Calculated properties

| compound | symmetry | case | experiment | functional | remark | result |
|---|---|---|---|---|---|---|
| hexagonal Sr7H12Br2 | P-6, #174 | holes | - | r2SCAN+SOC | - | (PF/τ)_max (300 K) 10 ×10¹⁰ W/(m K² s); (PF/τ)_max (600 K) 19 ×10¹⁰ W/(m K² s); (PF/τ)_max (900 K) 26 ×10¹⁰ W/(m K² s) |
| picromerite (K2Mg(SO4)2·6H2O) | - | - | - | r2SCAN meta-GGA | - | one-dimensional r.m.s. amplitude of vibration of potassium atoms at 298 K 0.166 Å; one-dimensional r.m.s. amplitude of vibration of magnesium atoms at 298 K 0.122 Å; one-dimensional r.m.s. amplitude of vibration of hydrogen atoms at 298 K 0.185 Å; one-dimensional r.m.s. amplitude of vibration of sulfur atoms at 298 K 0.125 Å; one-dimensional r.m.s. amplitude of vibration of oxygen atoms at 298 K 0.157 Å |
| monoclinic Er2OS2 | P2_1/c, #14 | - | - | HSE06 hybrid DFT | - | ε_∞ 5.52; refraction index 2.35; double refraction 0.080; reflectivity below the band gap 0.162; electronic dipole polarizability 13.4 Å³ per formula unit |
| triclinic In4Cu3AgTe8 | P1, #1 | holes | - | r2SCAN+SOC | The undoped crystal's own electrons and holes change the coefficient by 10 μV/K or more up to 10¹⁸ per cm³ at 600 K and up to 10¹⁹ at 900 K, and the second set's often at heavier doping and lower temperature too. Those values, of which some even have their sign reversed, hang on the gap, and on giving electrons and holes the same relaxation time. r2SCAN usually makes a gap too narrow. HSE06 gives these bands a gap of 0.75 eV | absolute Seebeck coefficient S(T = 900 K) at doping level N = 1e+18 cm⁻³ -96 μV/K; absolute Seebeck coefficient S(T = 900 K) at doping level N = 1e+19 cm⁻³ 252 μV/K; absolute Seebeck coefficient S(T = 900 K) at doping level N = 1e+20 cm⁻³ 216 μV/K; absolute Seebeck coefficient S(T = 900 K) at doping level N = 1e+21 cm⁻³ 82 μV/K |
| LaZn2PN4 | I-42m | - | - | r2SCAN meta-GGA | without LO-TO splitting | ω_max(Γ) 865 cm-1 |
| hexagonal Ba3BO3As | P6_3/mmc, #194 | - | - | r2SCAN meta-GGA | - | rms deviation of boron atoms from their equilibrium positions along one axis at 0 K 5.5 pm; rms deviation of boron atoms from their equilibrium positions along one axis at 300 K 8.6 pm; rms deviation of oxygen atoms from their equilibrium positions along one axis at 0 K 6.3 pm; rms deviation of oxygen atoms from their equilibrium positions along one axis at 300 K 10.3 pm; rms deviation of arsenic atoms from their equilibrium positions along one axis at 0 K 4.8 pm; rms deviation of arsenic atoms from their equilibrium positions along one axis at 300 K 10.7 pm |
| monoclinic AlCuTe2 | Pm, #6 | - | - | r2SCAN+rVV10 and r2SCAN | - | C11 86.9 GPa; C12 -0.6 GPa; C13 12.0 GPa; C22 95.9 GPa; C23 11.6 GPa; C33 23.1 GPa |
| luzonite-type Ga3InN4 | - | at 300 K | In0.25Ga0.75N (alloy, P63mc): thermal conductivity 2.8 W/(m K) (film, 608 nm, 295 K, time-domain thermoreflectance) | r2SCAN meta-GGA | - | lattice contribution to the thermal conductivity 94 W m-1 K-1; isotopically pure κ_ph 110 W m-1 K-1; κ_ph with boundary scattering for 100 nm grains 31 W m-1 K-1; phononic thermal diffusivity 38 mm²/s; isochoric heat capacity per unit volume 2.44 MJ/(m³ K); C_v-weighted anharmonic phonon linewidth as % of frequency 0.23 |
| triclinic SnAg2SrSeS3 | P1, #1 | at 300 K | - | r2SCAN+rVV10 | - | a-axis κ_ph within one 100 nm crystallite 0.47 W m-1 K-1; lattice thermal conductivity along the b axis within a single 100 nm grain 0.47 W m-1 K-1; lattice thermal conductivity along the c axis within a single 100 nm grain 0.52 W m-1 K-1 |
| rock-salt NbC | Fm-3m, #225 | - | - | r2SCAN meta-GGA | - | plasma frequency 7.7 eV; square root of the mean-square Fermi velocity 0.85 ×10⁶ m/s; electron–phonon coupling-weighted log-average phonon energy ħω_log 25 meV; coupling-weighted RMS phonon energy 37 meV; electron-phonon coupling constant λ times mean square phonon energy 1400 meV²; phonon energy at 50% of the integrated e-ph coupling strength λ 20 meV |
| tetragonal Ca2Sb | I4/mmm, #139 | at 300 K | - | r2SCAN+rVV10 | - | percentage ratio of third-order to harmonic forces under classical thermal sampling 17; % of heat-carrying phonon scattering from 4ph processes 11; wave-like tunneling share of κ_L in percent 4 |
| monoclinic OsInSr2O6 | P2_1/c, #14 | - | - | r2SCAN meta-GGA | - | enthalpy of formation -2.23 eV per atom |